Calculated properties

When cubic Zn$_3$O$_4$ (Fd$\bar{3}$m, no. 227) (+1.2% equibiaxial strain in (111)) is calculated with RPBE, the V/N is 11.7 A^3/atom. We ran MACE-MPA-0 (machine-learned potential) on Cu2ZnSnO4 (I-4) and found that its minimum optical phonon frequency ω$_{min}$ at the Γ point (imaginary modes negative) is 28.38 cm^-1. We ran r2SCAN+D4 on B1 lithium fluoride (+1.6% strain along [001], no Poisson relaxation) and found that its strain energy is 0.579 meV per atom and its σ$_{uniaxial}$ (tensile > 0) is 2.480 GPa. When orthorhombic Ba$_3$HfTi$_2$O$_9$ (Pmm2, no. 25) (biaxially strained by +1.6% in the (001) plane, cell otherwise fixed) is calculated with DFT-r2SCAN, the mean distance to the closest neighbouring atom is 2.140 Å, the shortest Hf–X distance (X in the first shell) is 2.058 Å and the d$_{max}$ from Hf to its first coordination shell is 2.140 Å. When W2IrNi (Pmmm) is calculated with PET-OMat-S (machine-learned potential), the formation energy from the elements is -0.11 eV/atom. When orthorhombic Mn$_2$SnS$_4$ (Cmmm, no. 65) (+1.2% equibiaxial strain in (001)) is calculated with DFT-PBEsol, the V/N is 19.1 A^3/atom. We ran DFT (LDA) on monoclinic lithium chromium oxide (LiCrO$_2$) (C2/m, no. 12) and found that its θ$_D$ from elastic constants is 718.4 K. We ran DFT-PBE on tetragonal ordered Zr$_{0.5}$Ti$_{0.5}$Se$_2$ (I$\bar{4}$m2, no. 119) and found that its average DOS within approximately ±0.2 eV of the Fermi level is 0.250 states/eV per atom. We ran HSEsol on trigonal ordered In$_{0.5}$Ga$_{0.5}$Se (P3m1, no. 156) and found that its calculated E$_{gap}$ is 1.04 eV. When tetragonal AuAgSb (P4/nmm, no. 129) is calculated with DFT-PBEsol, the average DOS within approximately ±0.2 eV of the Fermi level is 0.325 states/eV per atom. We ran DFT-PBEsol on trigonal BAlN$_2$ (P3m1, no. 156) and found that its V/N is 8.2 A^3/atom. When monoclinic ordered Hf$_{0.75}$Zr$_{0.25}$S$_{1.5}$Se$_{0.5}$ (Pm, no. 6) (biaxially strained by +4.5% in the (001) plane, cell otherwise fixed) is calculated with PBE+D3(BJ), the mean distance to the closest neighbouring atom is 2.598 Å, the shortest Zr–X distance (X in the first shell) is 2.578 Å and the d$_{max}$ from Zr to its first coordination shell is 2.724 Å. When orthorhombic TiNbO$_4$ (Pmn2$_1$, no. 31) (-1.2% equibiaxial strain in (100)) is calculated with SevenNet-l3i5 (machine-learned potential), the strain energy is 3.202 meV per atom and the avg. in-plane stress (+ = tension) is -3.704 GPa. We ran RPBE on a nanosheet of ordered InSe$_{0.5}$S$_{0.5}$ and found that its formation energy from the elements is -0.51 eV/atom. We ran DFT-PBE on a nanosheet of TaWSe$_4$ (isotropic in-plane strain of +1.5%) and found that its average DOS within approximately ±0.2 eV of the Fermi level is 0.507 states/eV per atom. We ran HSE06@PBE on CaZn2P2 (P-3m1) (-1.5% biaxial strain in the (11-20) plane) and found that its calculated E$_{gap}$ is 1.30 eV. When HfZr2N3 (C2/c) is calculated with DFT-PBEsol, the formation energy from the elements is -1.98 eV/atom. When rhombohedral AlInO$_3$ (R3c, no. 161) is calculated with SevenNet-l3i5 (machine-learned potential), the formation energy from the elements is -2.23 eV/atom. We ran DFT (LDA) on tetragonal Sr$_2$RuTiO$_6$ (P4/mmm, no. 123) (+1.6% equibiaxial strain in (001)) (remark: doubtful) and found that its largest local spin magnetic moment μ$_{spin}$ is 0.015 μB. When orthorhombic In$_2$GaN$_3$ (Imm2, no. 44) is calculated with SevenNet-0 (machine-learned potential), the minimum optical phonon frequency ω$_{min}$ at the Γ point (imaginary modes negative) is 101.0 cm^-1. We ran DFT-PBEsol on tetragonal Ba$_4$As$_2$O (I4/mmm, no. 139) (constrained to the Ba$_4$Sb$_2$O lattice) and found that its mean distance to the closest neighbouring atom is 3.012 Å and its average of the 9 shortest interatomic distances from the As site is 3.658 Å. When cubic Ti$_3$InN$_4$ (Pm$\bar{3}$m, no. 221) is calculated with AM05, the average DOS within approximately ±0.2 eV of the Fermi level is 0.442 states/eV per atom. Experimentally, CuZr (Pm-3m) has a = 3.256 Å (reference value quoted for comparison with XRD). Experimentally, CuZr (amorphous, metallic glass) has a density of 7.33 g/cm³. When CuZr (Pm-3m) is calculated with DFT-PBE, the a is 3.269 Å, the ρ is 7.359 g/cc and the mean distance to the closest neighbouring atom is 2.831 Å. Experimentally, NaNbO3 (Pbcm) has a band gap of 3.48 eV. We ran GW (G₀W₀@LDA) on rhombohedral sodium niobate (NaNbO$_3$) (R3m, no. 160) and found that its calculated E$_{gap}$ is 3.98 eV. When tetragonal LuSi$_2$TaO$_8$ (I$\bar{4}$m2, no. 119) is calculated with DFT-PBEsol (remark: doubtful), the formation energy from the elements is -3.04 eV/atom. We ran DFT-PBEsol on CdZn2SSe2 (P3m1) (at 1.5 GPa) (remark: doubtful) and found that its mean clamped-ion dielectric constant is 7.079. Experiment gives unstrained NbP (I41md) a highest zone-centre phonon of 391 cm⁻¹ (single crystal, Raman at room temperature). When tetragonal niobium phosphide (NbP) (I4$_1$md, no. 109) (-0.5% equibiaxial strain in (001)) is calculated with DFT-PBEsol (remark: without LO-TO splitting), the top zone-centre optical mode is 390 cm^-1. When trigonal ordered In$_{0.25}$Ga$_{0.75}$Se$_{0.75}$S$_{0.25}$ (P3m1, no. 156) (-2% equibiaxial strain in (0001)) is calculated with PET-OMat-S+D3(BJ) (machine-learned potential), the V/N is 24.2 A^3/atom. When a nanosheet of SrBrI is calculated with PBE+D3(BJ), the directionally averaged hole effective mass (harmonic mean) is 0.886 m_0. We ran PET-OMat-S (machine-learned potential) on tetragonal IrCuAl$_4$ (P4/mmm, no. 123) and found that its bulk modulus K is 115 GPa. We ran WC on orthorhombic SrAl$_2$HfO$_6$ (Imm2, no. 44) (remark: doubtful: it includes the strain energy of another functional's geometry) and found that its formation energy from the elements is -3.15 eV/atom. When monoclinic MnFeCoNi (P2/m, no. 10) is calculated with MEAM (force field), the V/N is 11.5 A^3/atom.